Calculated properties

With ωB97X, we obtain for Te substituting for I (site 2 of 2) in K2NaYI6 (R3) (1 in 18) (remark: doubtful) a theoretical largest eigenvalue gap in the neighborhood of the Fermi level of 5.782 eV. Calculations on Bi replacing S in AgCNS (No. 15) (1 in 8) with HSE06 yield a theoretical largest eigenvalue gap in the neighborhood of the Fermi level of 1.528 eV, a theoretical ε(lowest unoccupied) − ε(highest occupied) of 1.078 eV, a total magnetization of the cell of 1 μ_B and a highest spin moment of any atom of 0.151 μ_B. Measurements on AgCNS (C2/c) find a band gap of 3.4 eV (powder, nanostructure, diffuse reflectance). With HISS, we obtain for S substituting for Br in Li4CuNBr2 (Immm) (1 in 10) (remark: doubtful: the cells may be in different spin or electronic states, so their differences needn't come from the stated change) a theoretical largest eigenvalue gap in the neighborhood of the Fermi level of 2.607 eV, a theoretical ε(lowest unoccupied) − ε(highest occupied) of 0.000 eV and a highest spin moment of any atom of 0.162 μ_B. Calculations on Mn replacing Si (site 2 of 4) in 8H-silicon carbide (No. 186) (3.12% Mn) with WC yield a theoretical largest eigenvalue gap in the neighborhood of the Fermi level of 0.541 eV and a theoretical ε(lowest unoccupied) − ε(highest occupied) of 0.000 eV. Experiment gives undoped SiC (8H, P63mc) a band gap of 2.86 eV (indirect, exciton gap). Calculations on WMoS2Se2 (P-6m2) with r²SCAN+rVV10 yield a theoretical largest eigenvalue gap in the neighborhood of the Fermi level of 0.325 eV and a theoretical ε(lowest unoccupied) − ε(highest occupied) of 0.325 eV. Experimentally, WMoS2Se2 (alloy, P63/mmc) has an optical gap of 1.74 eV (nanostructure, UV-Vis absorbance). With PBEsol, we obtain for Si replacing P in ADP (H6PNO4) (No. 122) (1 in 4) (remark: doubtful: the cell's symmetry or starting geometry may have kept it from a lower structure) a theoretical largest eigenvalue gap in the neighborhood of the Fermi level of 5.496 eV and a theoretical ε(lowest unoccupied) − ε(highest occupied) of 0.000 eV. When undoped H6PNO4 (I-42d) is measured, the optical gap is 6.8 eV (approximate one-photon absorption edge). With HSE06, we obtain for Cu substituting for Zn in Hg3ZnS2Se2 (Cmm2) (1 in 4) a theoretical largest eigenvalue gap in the neighborhood of the Fermi level of 0.492 eV and a theoretical ε(lowest unoccupied) − ε(highest occupied) of 0.000 eV. Calculations on Ti replacing vanadium in NaVO2F2 (No. 4) (1 in 4) with PBEsol (remark: doubtful) yield a theoretical largest eigenvalue gap in the neighborhood of the Fermi level of 1.676 eV. Calculations on Ba2SrWO6 (No. 12) with MS1 yield a theoretical largest eigenvalue gap in the neighborhood of the Fermi level of 3.244 eV and a theoretical ε(lowest unoccupied) − ε(highest occupied) of 3.244 eV. Calculations on SrSc2TiO6 (Pmn21) with HSE06 yield a theoretical largest eigenvalue gap in the neighborhood of the Fermi level of 4.931 eV and a theoretical ε(lowest unoccupied) − ε(highest occupied) of 4.931 eV. With HSE06, we obtain for double perovskite LiLa2MoO6 a theoretical largest eigenvalue gap in the neighborhood of the Fermi level of 2.218 eV, a theoretical ε(lowest unoccupied) − ε(highest occupied) of 1.637 eV and a highest spin moment of any atom of 0.563 μ_B. Calculations on a neutral Co-site vacancy in CoIn2O4 (cobalt indate) (No. 227) (28-atom cell) with HSE06 (remark: doubtful) yield a theoretical largest eigenvalue gap in the neighborhood of the Fermi level of 1.776 eV. Calculations on Pb substituting for Ga (site 3 of 5) in Ga5AlP4As2 (Pm) (20% Pb) with HSE06 yield a theoretical largest eigenvalue gap in the neighborhood of the Fermi level of 0.622 eV and a theoretical ε(lowest unoccupied) − ε(highest occupied) of 0.000 eV. With B3LYP, we obtain for Re replacing Ge in Ge2N2O (No. 36) (12.5% Re) a theoretical largest eigenvalue gap in the neighborhood of the Fermi level of 2.088 eV, a theoretical ε(lowest unoccupied) − ε(highest occupied) of 2.066 eV, a total magnetization of the cell of 1 μ_B and a highest spin moment of any atom of 0.448 μ_B. With RS-DDH, we obtain for O replacing Cl (3-fold site) in Y2NCl3 (No. 60) (1 in 12) (remark: doubtful) a theoretical largest eigenvalue gap in the neighborhood of the Fermi level of 2.568 eV. Calculations on α-V2O5 (Pmmn) with GW (G0W0@r²SCAN) yield a theoretical largest eigenvalue gap in the neighborhood of the Fermi level of 3.522 eV and a theoretical ε(lowest unoccupied) − ε(highest occupied) of 3.522 eV. As measured, it has an optical gap of 2.3 eV (orthorhombic layered (Pmmn), single crystal, 300 K, transmission EELS). With HSE06, we obtain for Ga substituting for Si (site 4 of 8) in SnGeSi4 (Pm) (1 in 16) a theoretical largest eigenvalue gap in the neighborhood of the Fermi level of 0.381 eV and a theoretical ε(lowest unoccupied) − ε(highest occupied) of 0.000 eV. With DD-RSH-CAM, we obtain for a neutral N-site vacancy (site 3 of 4) in InAlN2 (No. 31) (32-atom cell) a theoretical largest eigenvalue gap in the neighborhood of the Fermi level of 2.058 eV and a highest spin moment of any atom of 0.032 μ_B. Measurements on Al0.5In0.5N (alloy, wurtzite, P63mc) find an optical gap of 2.56 eV (film, sputtered on sapphire, degenerate n-type 10^20-10^21 cm-3, Burstein-Moss shifted). Calculations on O replacing N (site 3 of 3) in Sc3In2AlN6 (No. 164) (1 in 18) with HSE06 yield a theoretical largest eigenvalue gap in the neighborhood of the Fermi level of 2.655 eV and a theoretical ε(lowest unoccupied) − ε(highest occupied) of 0.000 eV. Calculations on Co substituting for Cu in AgCu2PSe4 (I-42m) (1 in 8) with rSCAN yield a theoretical largest eigenvalue gap in the neighborhood of the Fermi level of 0.461 eV and a theoretical ε(lowest unoccupied) − ε(highest occupied) of 0.000 eV. With HSE06, we obtain for Sb replacing Si in tetragonal silicon disulfide (1 in 8) a theoretical largest eigenvalue gap in the neighborhood of the Fermi level of 1.508 eV, a theoretical ε(lowest unoccupied) − ε(highest occupied) of 0.631 eV, a total magnetization of the cell of 1 μ_B and a highest spin moment of any atom of 0.134 μ_B. Calculations on Y3BiO6 (No. 148) with HSEsol yield a theoretical largest eigenvalue gap in the neighborhood of the Fermi level of 3.767 eV and a theoretical ε(lowest unoccupied) − ε(highest occupied) of 3.767 eV. With HSE06, we obtain for Cu replacing Ge (next to 1 S and 5 Te) in Ge6SSeTe4 (No. 6) (1 in 24) (remark: doubtful: this method may have relaxed the cell to another structure than the given one) a theoretical largest eigenvalue gap in the neighborhood of the Fermi level of 0.469 eV. With HSE06, we obtain for a neutral N-site vacancy (site 1 of 3) in In3Al2N5 (No. 166) (70-atom cell) a theoretical largest eigenvalue gap in the neighborhood of the Fermi level of 2.244 eV and a theoretical ε(lowest unoccupied) − ε(highest occupied) of 0.000 eV. Experimentally, Al0.40In0.60N (alloy, P63mc) has an optical gap of 2.3 eV (film, 298 K, apparent gap, high residual carrier concentration, optical transmittance).